α-FeF3 by PBE -> theoretical electronic band gap 1.64 eV
SnSiO4 (Ima2, No. 46) by rigid-ion Morse (force field) -> lowest Γ-point phonon frequency excluding acoustic modes (imaginary reported as negative) -89.72 cm⁻¹
Ta2NbRu3 (P4/mmm), -1% biaxial strain in the (001) plane by PET-OMAD-S (machine-learned potential) -> mean atomic volume 15.5 A^3/atom
In3GaN4 (Pm, No. 6) by rev-vdW-DF2 -> mean atomic volume 15.0 A^3/atom
Ni3Ru4 (C2/m, No. 12) by LDA -> theoretical electronic band gap 0.00 eV
Y2NiO4 (I4/mmm) by MACE-MPA-0 (machine-learned potential) (remark: without LO-TO splitting) -> ω_max(Γ) 505 cm⁻¹
PbBaZr2O6 (P4/mmm, No. 123), [100] axis strained uniaxially by +2% by PBE -> mean atomic volume 15.1 A^3/atom
LiGaSSe (I212121, No. 24) by SevenNet-0 (machine-learned potential) -> bulk elastic modulus 35 GPa
AlTaO4 (I41md) by SevenNet-0 (machine-learned potential) -> mean atomic volume 10.6 A^3/atom [experiment: AlTaO4 (C2/m): volume 11.73 Å³/atom (diffraction)]
SnSi6Ge7 (R3, No. 146) by PET-OMat-S (machine-learned potential) -> Voigt–Reuss–Hill shear modulus 47.66 GPa, Young's modulus E in the Hill approximation 115.7 GPa, elastic stiffness constant C11 137.5 GPa, elastic stiffness constant C12 36.04 GPa, elastic stiffness constant C13 28.03 GPa, elastic stiffness constant C33 146.5 GPa
HfZr2MoO8 (Pmm2, No. 25) by PBEsol -> total magnetic moment per atom 0.17 μB/atom
Hf4Mo2BN (P-3m1, No. 164) by PBE -> DOS near E_F (about ±0.2 eV) 0.939 states/eV per atom
NbMoCN (P3m1, No. 156) by LDA -> DOS near E_F (about ±0.2 eV) 0.295 states/eV per atom, mean magnitude of the group velocity on the Fermi surface 3.426 10⁵ m/s
Rb2Se (Fm-3m), on the lattice of Rb2S by LAK -> theoretical electronic band gap 2.32 eV
ScBi2AlO6 (R3), +3% biaxial strain in the (0001) plane, other dimensions held by SCAN -> m_e* 0.52 mₑ
HfZr3Se8 (P-3m1, No. 164), +1% biaxial strain parallel to (0001) by GFN1-xTB (tight binding) (remark: doubtful: it relaxed to a cell whose proportions differ from the given one's by over 8%) -> mean atomic volume 25.0 A^3/atom
Si2CGe (I-42d, No. 122), -1.5% biaxial strain parallel to (100) by PBEsol -> theoretical lowest direct bandgap 0.247 eV
NaHgVO4 (Cmcm) by PBE+U -> lattice constant a 6.449 Å, b lattice parameter 9.006 Å, unit cell dimension c 7.408 Å
Y2Sc2GaN5 (C2/m, No. 12) by PET-OMAD-S (machine-learned potential) -> heat of formation -1.53 eV per atom
RuNiAl2 (P4/mmm, No. 123) by WC -> mean atomic volume 12.6 A^3/atom
Ag9InSnSb (P4mm, No. 99) by PBEsol -> DOS near E_F (about ±0.4 eV) 0.309 states/eV per atom
TiNb (Cmmm, No. 65) by r²SCAN+D3(BJ) -> theoretical electronic band gap 0.00 eV
BN, 2D form, in-plane ε_xx = ε_yy = +1.5% by PBEsol -> elastic strain energy 12.97 meV per atom, avg. in-plane σ_2D (tension > 0) 5.027 N/m
NaBaTiBiO6 (F-43m) by AM05 (remark: doubtful) -> m_h* (harmonic average over directions) 1.313 mₑ
ZrSnTe4 (P3m1, No. 156) by rev-vdW-DF2 -> mean atomic volume 31.7 A^3/atom
AlGa3O6 (R3, No. 146), -0.8% biaxial strain parallel to (10-10) by PET-OMAD-S (machine-learned potential) -> mean atomic volume 9.3 A^3/atom
NbV4Mo (F-43m, No. 216) by PET-OMAD-S (machine-learned potential) -> mean atomic volume 14.2 A^3/atom
Co2InGe6 (P4/mbm, No. 127) by PBE -> heat of formation 0.08 eV per atom
W3MoO12 (Pmm2) by WC -> heat of formation -2.24 eV per atom
GeHf2C2Sn (Imm2, No. 44) by PET-MAD-S 1.6 (machine-learned potential) -> lowest Γ-point phonon frequency excluding acoustic modes (imaginary reported as negative) 62.73 cm⁻¹
β-P4S5, [001] axis strained uniaxially by +1.5% by r²SCAN+D3(BJ) -> lattice constant a 6.388 Å, b lattice parameter 10.77 Å, unit cell dimension c 6.697 Å, density ρ 2.291 g/cm³, average nearest-neighbor distance 2.107 Å, d_min(S–first shell) 2.101 Å [experiment: unstrained P4S5 (β, P21/m): density 2.26 g/cm³ (single crystal, X-ray density, X-ray diffraction)]
ZrCl4 (P2/c, No. 13), [010] axis strained uniaxially by -4.5% by PBE+D3(BJ) -> static dielectric constant 6.4